Simulation summary

Li5Co3O8 (P2/m) by r2SCAN+U -> theoretical band gap 1.26 eV
Ba1 Ca1 Si1 (Pnma) by HSE -> theoretical band gap 0.66 eV
Li2 Lu1 O4 Y1 (P-1) by HSE -> theoretical band gap 5.68 eV
CrIr2Pt (P3121) by r²SCAN -> theoretical band gap 0.00 eV
B2 Ba1 Se6 Sn1 (R-3) by HSE -> theoretical band gap 1.44 eV
Cs2 O7 Pb1 Ta2 (Fmm2) by DD-r2SCANH with spin-orbit coupling -> theoretical band gap 4.83 eV
Au2 F15 Sc3 (P-1) by r2SCAN+rVV10 -> theoretical band gap 2.83 eV
Sb1 Zn1 (P4/nmm) by r2SCAN+rVV10 -> theoretical band gap 0.00 eV; vs measured: Sb1 Zn1 (Pbca): band gap 0.56 eV (298 K, from conductivity slope or optical absorption edge, not stated which)
Li2TiN2 (P-3m1) by HSE -> theoretical band gap 1.90 eV
CoMnO(PO4) (C2/c) by r2SCAN+rVV10 -> theoretical band gap 0.88 eV
Na3 Sb2 Ti1 (Ibam) by r²SCAN -> theoretical band gap 0.89 eV
Al1 La2 N1 O3 (I4mm) by r2SCANh -> theoretical band gap 2.20 eV
I1 N1 Zr1 (P-1) by GGA-PBE -> theoretical band gap 1.42 eV
I3 Rb1 Si1 (R3m) by HSE -> theoretical band gap 0.54 eV
Cs2 O4 S1 (Pnma) by r2SCAN0 -> theoretical band gap 8.26 eV
Bi1 O2 Tl1 Xe1 (Cmcm) by HSE -> theoretical band gap 3.32 eV
O2 Ti1 (Pbcn), start: r²SCAN by GW (G₀W₀@r2SCAN) -> theoretical band gap 3.64 eV; vs measured: O2 Ti1 (phase not stated): band gap 3.2 eV
Cu2 O2 Sr1 (I41/amd) by r2SCANh -> theoretical band gap 2.91 eV; vs measured: band gap 3.3 eV
Ba2Ge (Pnma) by HSE -> theoretical band gap 0.32 eV
Cs1 In1 Te3 (P21/c) by HSE -> theoretical band gap 1.88 eV
Mn2 Na1 O6 Sc1 (Pmc21) by HSE -> theoretical band gap 2.50 eV
Be3 Mg1 Ta2 (P63/mmc) by r²SCAN -> theoretical band gap 0.00 eV
Cs2AgIBr2 (Pnma) by HSEsol -> theoretical band gap 3.65 eV; vs measured: band gap 3.53 eV (powder, UV-vis absorption)
Bi2 S2 Se1 (P-3m1) by r²SCAN -> theoretical band gap 1.26 eV